First-principles data

Within optB86b-vdW, Rb2Au2P2Se6 (space group C2/m) is found to have a volume of 27.8 A^3/atom.
Within hybrid DFT (HSE06), La3LuO4Cl4 (space group P4mm) is found to have a magnetic moment per atom of 0.00 μB/atom.
Within r²SCAN+U, KCoCrF6 (space group F-43m) is found to have a volumetric mass density of 3.55 g/cm3 and an energy above the convex hull of competing phases of 14 meV atom⁻¹.
Within r²SCAN+rVV10, Cd3Cs2Te4 (space group P42/mcm) is found to have a magnetic moment per atom of 0.00 μB/atom.
O5PdRb2U (space group P4/mmm) was studied in r²SCAN+rVV10, where its volumetric mass density equals 6.86 g/cm3, its energy above the convex hull of competing phases equals 48 meV atom⁻¹ and its cohesive energy equals 5.25 eV per atom.
Si3V5 (space group P63/mcm) was studied in DFT-PBE, where its volume equals 13.2 A^3/atom. Experimentally, Si3V5 (I4/mcm) has a volume of 13.21 Å³/atom (diffraction).
Within r²SCAN+rVV10, Ag2RbSbTe3 (space group Cm) is found to have a shear elastic modulus of 13.9 GPa and a Young's modulus of 36.4 GPa.
CsHfTaO5 (space group P21/m) was studied in DFT (r2SCAN), where its magnetic moment per atom equals 0.00 μB/atom.
AlGe2I7 (space group P31m) was studied in r²SCAN+D4, where its magnetic moment per atom equals 0.00 μB/atom.
As2BeK4 (space group R-3m) was studied in r²SCAN+rVV10, where its volumetric mass density equals 2.22 g/cm3, its energy above the convex hull of competing phases equals -48 meV atom⁻¹ and its cohesive energy equals 2.51 eV per atom.
Within DFT (r2SCAN), KO4ScSi (space group P31c) is found to have an enthalpy of formation of -3.09 eV per atom.
CoO2Rb (space group I-42d) was studied in hybrid DFT (HSE06), where its calculated VBM–CBM gap equals 2.78 eV.